Calculated properties

In experiments on NbKO3 (P4mm), the volume is 12.98 Å³/atom (diffraction). Within r2SCAN, rhombohedral NbKO3 [#160] is found to have a cell volume per atom of 13.0 A^3/atom.

Within SevenNet-0 (machine-learned potential), BaGe2O5 [#15] (remark: without LO-TO splitting) is found to have an ω_max(Γ) of 760 cm-1.

Within HSE06, ordered Mg0.25Zn0.75Te0.75Se0.25 [#38] is found to have a vt (polycrystal) of 2.045 km s⁻¹ and a Debye temperature from elastic constants of 222.4 K.

ScLi3As2 [#164] was studied in PET-MAD-S 1.6 (machine-learned potential) (remark: without LO-TO splitting), where its ω_max(Γ) equals 472 cm-1.

ordered Cd0.8Hg0.2Se0.2Te0.8 [#160] was studied in PBEsol, where its Hill shear modulus equals 14.11 GPa, its polycrystalline Young's modulus (Hill) equals 38.16 GPa, its c11 equals 65.81 GPa, its c12 equals 33.54 GPa, its c13 equals 29.53 GPa and its c33 equals 69.69 GPa.

Ni2ScBaSi2 [#99] was studied in PBEsol+DMFT, where its long-time d-shell moment in the paramagnet (maximum over sites) equals 0.063 Bohr magnetons, its max. instantaneous d moment equals 0.978 Bohr magnetons and its quasiparticle mass enhancement 1/Z equals 1.105.

Within LDA, Ni2PdPt3Sb6 [R-3] is found to have an E_f of -0.40 eV/atom.

ordered Hf0.5Ti0.5Si [#38] was studied in PBEsol, where its cell volume per atom equals 15.7 A^3/atom.

Within r2SCAN+D3(BJ), ordered In0.75Al0.25As0.5Sb0.5 [#156] (remark: doubtful: it includes the strain energy of another functional's geometry) is found to have an E_f of -0.27 eV/atom.

Within HISS, Zr2Pr2O5S2 [#139] is found to have a largest single-site spin moment (m_max) of 1.942 Bohr magnetons.

FeY3Sb [#221] was studied in LDA (remark: without LO-TO splitting), where its ω_max(Γ) equals 186 cm-1.

Within r2SCAN, HfGeO4 [#65] is found to have an electron band mass of 0.37 m₀.